Simulation summary

crystal & space group & system & method & remark & result & lab value \\
\hline
SnCdSe2 & - & sheet, uniaxial ε = +0.75% along the shortest lattice translation & DFT (r2SCAN) & - & length of lattice vector a 4.057 Å; lattice parameter b 11.19 Å; ⟨dNN⟩ 2.631 Å; vertical height h between the lowest and highest atoms 3.361 Å; shortest bond length from Se to its first coordination sphere 2.604 Å; largest Se–ligand distance in the first coordination shell 2.828 Å & - \\
Y3In2Al2GaN8 & Cm & - & DFT (PBEsol) & - & length of lattice vector a 21.09 Å; lattice parameter b 3.214 Å; c 5.655 Å; calculated density 6.381 g/cm^3; ⟨dNN⟩ 2.174 Å; conventional unit cell angle β 96.26 ° & - \\
LiAsF6 (lithium hexafluoroarsenate(V)) & R-3, #148 & - & DFT (PBE) & - & length of lattice vector a 5.167 Å; c 13.29 Å; calculated density 3.176 g/cm^3; ⟨dNN⟩ 1.810 Å; shortest bond length from F to its first coordination sphere 1.772 Å; largest F–ligand distance in the first coordination shell 1.772 Å & a = 5.016, c = 13.028 Å (powder XRD) \\
EuCoAl & Pnma, #62 & - & PBE+U & - & length of lattice vector a 7.677 Å; lattice parameter b 4.574 Å; c 6.738 Å & - \\
Mn2AlAs3 & P-6m2 & at 6 GPa & DFT (PBEsol) & doubtful: the run may have ended in a false, metastable or unconverged electronic or spin state & length of lattice vector a 3.671 Å; c 7.951 Å; calculated density 6.470 g/cm^3; ⟨dNN⟩ 2.463 Å; shortest bond length from Mn to its first coordination sphere 2.424 Å; largest Mn–ligand distance in the first coordination shell 2.695 Å & - \\
ZnGeCSe & I212121, #24 & - & DFT (PBEsol) & - & length of lattice vector a 4.911 Å; lattice parameter b 5.096 Å; c 10.60 Å; calculated density 5.736 g/cm^3; ⟨dNN⟩ 2.097 Å; shortest bond length from Ge to its first coordination sphere 1.952 Å & - \\
TiSn3Se8 & P2/m, #10 & - & r²SCAN+D3(BJ) & - & length of lattice vector a 6.160 Å; lattice parameter b 7.556 Å; c 6.550 Å; calculated density 5.642 g/cm^3; ⟨dNN⟩ 2.639 Å; conventional unit cell angle β 90.30 ° & - \\
As4SeO & Pc, #7 & under an applied pressure of 4 GPa & rev-vdW-DF2 & - & length of lattice vector a 6.064 Å; lattice parameter b 10.42 Å; c 3.726 Å; calculated density 5.847 g/cm^3; ⟨dNN⟩ 2.279 Å; shortest bond length from O to its first coordination sphere 1.735 Å & - \\
zinc blende cadmium monosulfide & - & - & DFT (PBEsol) & - & length of lattice vector a 5.835 Å; calculated density 4.831 g/cm^3; ⟨dNN⟩ 2.526 Å; shortest bond length from Cd to its first coordination sphere 2.526 Å; largest Cd–ligand distance in the first coordination shell 2.526 Å & a = 5.818 Å, density = 4.82 g/cm³ (cubic) \\
SiGe2C & P-4m2, #115 & - & DFT (PBEsol) & - & length of lattice vector a 3.566 Å; c 5.160 Å; calculated density 4.691 g/cm^3; ⟨dNN⟩ 2.146 Å; shortest bond length from Ge to its first coordination sphere 2.085 Å; largest Ge–ligand distance in the first coordination shell 2.329 Å & - \\
Li2PbSiO4 & Pmmm & - & PBE+D3(BJ) & - & length of lattice vector a 2.791 Å; lattice parameter b 4.214 Å; c 7.169 Å; calculated density 6.167 g/cm^3; ⟨dNN⟩ 1.950 Å & - \\
ordered BaZr0.5Ti0.5O3 & P4mm, #99 & under biaxial strain of -2% in the (001) plane & DFT (PBE) & - & length of lattice vector a 5.694 Å; c 4.336 Å; calculated density 6.021 g/cm^3; ⟨dNN⟩ 2.134 Å; shortest bond length from O to its first coordination sphere 1.803 Å; largest O–ligand distance in the first coordination shell 2.236 Å & - \\